First-principles data

According to GGA-PBE, neutral lithium at an interstitial site (Liᵢ) in GaInS₃ [R32, #155] (30-atom cell, chemical potentials of the pure elements) has a formation energy of -1.15 eV.

According to GGA-PBEsol, Cr [Im-3m] has a density of states N(E) averaged over approximately EF ± 0.2 eV of 0.677 states/eV per atom and an average vF of 5.418 10⁵ m/s.

According to r²SCAN, FeNi₂Pt₃ [P4/mmm, #123] has a net magnetization of 0.99 μB/atom.

At the GGA-PBEsol level, gallium-site silicon (Si(Ga)) in Ga₂Zr₃ [P4/mbm, #127] (on 1 of 12 sublattice sites) shows a lattice parameter a of 7.264 angstrom, a c lattice constant of 3.652 angstrom, a mean dopant–neighbour distance over the 9 closest atoms of 2.771 angstrom and a relative change in volume per atom of -0.552 %.

At the PBE+D4 level, a two-dimensional crystal of ordered Mg₀.₅Zn₀.₅Br₂ [P2/m, #10] (2-layer) (remark: doubtful) shows an effective mass of electrons of 0.35 m_0.

According to r²SCAN+rVV10, the (10-10) surface of TaNb2N3 [P-62m] (13.4 Å film) (remark: doubtful: it includes the strain energy of another functional's geometry) has a surface energy per unit area of 3.19 J/m^2.

At the MACE-MPA-0 (machine-learned potential) level, In₂N₃Zr [Immm, #71] shows an E_form of -0.28 eV/atom.

According to GGA-PBEsol, the (100) surface of HfTiO4 [C2/m] (12.1 Å film) has a surface energy per unit area of 0.90 J/m^2.

At the GGA-PBEsol level, bromine-site sulfur (S(Br)) in BrCd₂ClH₂O₂ [P3m1, #156] (on 1 of 4 sublattice sites) (remark: doubtful) shows a total spin moment ms of the cell of 0.375 Bohr magnetons and a highest spin magnetic moment among all atomic sites of 0.179 Bohr magnetons.

According to GGA-PBE, a (110) surface slab of NiAl (nickel monoaluminide) (thickness ~8 Å, Ti replacing the outermost Al atoms) has a WF of 4.15 eV.

According to r²SCAN, the α-cristobalite silica(001) surface [P4₁2₁2, #92] (thickness t = 7.0 Å) has a computed minimum vertical band gap of 4.168 eV. Experimentally, bulk SiO2 (P42/mnm) has an optical gap of 8.75 eV (single crystal, 290 K, optical absorption threshold).

According to GGA-PBE, the (112̄0) facet of PtSb₂ (platinum diantimonide) [P3̄m1, #164] (thickness t = 3.9 Å) (remark: doubtful: it includes the strain energy of another functional's geometry) has a surface energy per unit area of 0.53 J/m^2.